Simulation summary

1. SnReSe4 [P3m1], at 1.5 GPa: rev-vdW-DF2 density of states within about 0.2 eV of the Fermi level 0.498 states/eV per atom, spin polarisation near the Fermi level 54.84 %, largest spin moment on one atom 0.834 μB
2. Ge3Si [R3m]: GGA-PBEsol (remark: doubtful) mean electron mass 0.04 m_e
3. BiSb3SeTe5 [R3m]: r²SCAN+D4 (remark: doubtful: it includes the strain energy of another functional's geometry) energy of formation -0.17 eV/atom
4. CdZnSe2 [P-3m1]: r²SCAN+rVV10 hole mass (harmonic mean over directions) 0.810 m_e
5. Bi [Pm-3m], at 10 GPa: GGA-PBEsol mean Fermi velocity 18.64 10⁵ m/s
6. GaInSc2Se6 [R3]: MACE-MPA-0 (machine-learned potential) (remark: without LO-TO splitting) top optical phonon 219 cm-1
7. Se4SnV [P-3m1], ferromagnetically ordered: PBE+D3(BJ) energy of formation -0.44 eV/atom
8. InLi [R-3m]: GGA-PBEsol energy of formation -0.20 eV/atom
9. B2Mn [P6/mmm], (11-20) plane strained biaxially by -2.4%: AM05 (remark: not the ground state) density of states within about 0.2 eV of the Fermi level 0.331 states/eV per atom, mean Fermi velocity 4.763 10⁵ m/s, spin polarisation near the Fermi level -4.45 %, largest spin moment on one atom 1.617 μB; vs experimental value: unstrained B2Mn (P6/mmm): ordered moment 2.6 μB (powder, for Mn, neutron diffraction)
10. CuPt-type GaInP2, (0001) plane strained biaxially by -0.75%: GFN1-xTB (tight binding) lowest optical phonon at the zone centre (negative if imaginary) 53.01 cm⁻¹
11. Cu4FeLi2O4 [P42/nmc]: PBE+U volume 10.9 Å³/atom
12. Al5Cu5Ru2 [R3], (0001) plane strained biaxially by -2%: AM05 calculated band gap 0.00 eV
13. La3Ni2B2N3 [I4/mmm], +1.2% biaxial strain in the (001) plane: r²SCAN density of states within about 0.2 eV of the Fermi level 0.331 states/eV per atom, energy relative to the unstrained cell 2.790 meV/atom, mean in-plane stress, positive in tension 2.735 GPa
14. tungstenite (S2W) [P63/mmc]: LDA (remark: without LO-TO splitting) top optical phonon 442 cm-1; vs experimental value: highest zone-centre phonon 438 cm⁻¹ (at 300 K, by infrared reflectance, on a pressed pellet)
15. NbS6W2, 2D sheet, uniaxial Δa/a_0 = -1.2%, with a the shortest lattice vector: LDA transverse strain in the plane 0.256 %
16. O6PbRu2Sr [Pmma], ordering with Pmma symmetry, 33% of pairs unlike: r²SCAN+rVV10 calculated band gap 0.00 eV